First-principles data

ZnTe in P63mc, no. 186, pressure: 4 GPa
functional: HSE
calculated smallest direct gap: 2.553 eV
experimental value: ZnTe (cubic, F-43m) at ambient pressure: band gap = 2.25 eV (300 K)

InSrS2Cl in C2/m, no. 12, lattice parameters set to SrBiS2Cl values
functional: DD-r2SCANH
calculated smallest direct gap: 3.112 eV

AlIn3As2Sb2 in P3m1, no. 156, pressure: 4 GPa
functional: HISS+SOC
calculated smallest direct gap: 0.376 eV

Sn3Hf2S10 in P-3m1, no. 164
functional: rVV10
calculated smallest direct gap: 1.484 eV

chalcopyrite AlCuS2 in I-42d, no. 122
functional: HSE
calculated smallest direct gap: 3.160 eV
experimental value: band gap = 3.5 eV (chalcopyrite, direct)

Ta2BaO6 in P-31m, no. 162, (0001) in-plane biaxial strain of +1.6%
functional: HSE
calculated smallest direct gap: 5.707 eV
experimental value: unstrained Ta2BaO6 (tetragonal, P4/mbm): band gap = 3.8 eV

Ba4As2HBr in R-3m
functional: HSE
calculated smallest direct gap: 1.952 eV

ZnMg2O3 in I4/mmm, no. 139, uniaxial strain ∥ [001]: +1.6%
functional: DFT-LDA
calculated smallest direct gap: 3.313 eV

Pb2GeSiO8 in C2/m, no. 12
functional: r2SCAN+rVV10
calculated smallest direct gap: 0.420 eV

GaAgSe2 in P42/m, no. 84
functional: HSE
calculated smallest direct gap: 3.512 eV
experimental value: GaAgSe2 (chalcopyrite, I-42d): band gap = 1.8 eV (298 K)

MgSiN2 in R-3m, no. 166, lattice parameters set to MgCN2 values
functional: HSE
calculated smallest direct gap: 1.389 eV
experimental value: MgSiN2 (Pna21): smallest direct gap = 6.35 eV (film, optical transmittance)

Al2In2AsSb3 in P-4m2, no. 115
functional: HSEsol
calculated smallest direct gap: 1.024 eV

Ge2Si in P3m1, no. 156, (0001) in-plane biaxial strain of -0.75%
functional: GW (G₀W₀@HSE06)
calculated smallest direct gap: 1.833 eV

Mg4STe3 in Cm, no. 8, +2% biaxial (001) strain at constant perpendicular cell length
functional: HSE
calculated smallest direct gap: 2.630 eV

Y2CBr2 in R-3m, no. 166
functional: HSE06+D3
calculated smallest direct gap: 1.706 eV

MgO
functional: DD-r2SCANH
calculated smallest direct gap: 8.504 eV
experimental value: band gap = 7.6 eV

Al2CaS4 in P-42m, no. 111
functional: HSE12
calculated smallest direct gap: 4.281 eV
elastic stiffness coefficient c11: 60.80 GPa
elastic stiffness coefficient c12: 52.06 GPa
elastic stiffness coefficient c13: 27.79 GPa
elastic stiffness coefficient c33: 76.51 GPa
elastic stiffness coefficient c44: -0.80 GPa
experimental value: Al2CaS4 (Fddd): band gap = 4.63 eV (single crystal, 300 K, optical energy gap)

HfSr2O3F2 in P4/nmm, no. 129
functional: GGA-PBEsol
calculated smallest direct gap: 4.103 eV

PbSr2O4 in P21/m, no. 11, pressure: 4 GPa
functional: GW (G₀W₀@r2SCAN)
calculated smallest direct gap: 3.323 eV
experimental value: PbSr2O4 (orthorhombic Pbam) at ambient pressure: band gap = 1.75 eV (powder, 300 K, UV-Vis diffuse reflectance)

SnCd3Se4 in I-42m, no. 121, lattice parameters set to Cd3ZnSe4 values
functional: r2SCAN0
calculated smallest direct gap: 2.546 eV

In3P2Sb in I-4m2, no. 119, pressure: 1 GPa
functional: HSE
calculated smallest direct gap: 0.710 eV

AlInPSb in P2221, no. 17
functional: HSE
calculated smallest direct gap: 0.927 eV

Cs2LiAlCl6 in Fm-3m, on the lattice of Cs2LiScCl6
functional: HSE
calculated smallest direct gap: 5.248 eV

CsRbAg2Te2 in P-3m1, on the lattice of CsKAg2Te2
functional: HSE
calculated smallest direct gap: 1.415 eV